When orthorhombic CoAsO4 (110) (space group #74) (t_film = 8.0 Å) is calculated with LDA, the theoretical smallest direct gap is 0.570 eV.
When monoclinic LaTl5Te4 (110) (space group #12) (t_film = 8.9 Å) is calculated with HSE12, the theoretical smallest direct gap is 1.958 eV.
We ran HSE06+D3 on a two-dimensional (2D) nanosheet of rhombohedral ZrS2 (space group #166) (2 monolayers) and found that its theoretical smallest direct gap is 2.595 eV and its hole mass (harmonic mean over directions) is 0.274 m_e.
When orthorhombic ordered Cd0.5Zn0.5O (010) (space group #36) (t_film = 6.3 Å) is calculated with HSEsol, the theoretical smallest direct gap is 1.598 eV.
We ran HSE06+D3 on a sheet of ZrPtSSe3 (space group Cm) (2 layers) and found that its theoretical smallest direct gap is 1.209 eV and its hole mass (harmonic mean over directions) is 0.449 m_e.
When the (100) surface of MgZnO2 (space group Pmma) (10.6 Å film) is calculated with HSE12, the theoretical smallest direct gap is 4.535 eV. As measured, MgZnO2 (alloy, P63mc) has a band gap of 4.5 eV (film).
When monoclinic Rb2TiBr4I2 (010) (space group #12) (t_film = 15.0 Å) is calculated with MS0, the theoretical smallest direct gap is 1.848 eV.
We ran HSE12 on a two-dimensional (2D) nanosheet of monoclinic Ga6Te4SeS (space group #8) (2 monolayers) and found that its theoretical smallest direct gap is 2.374 eV.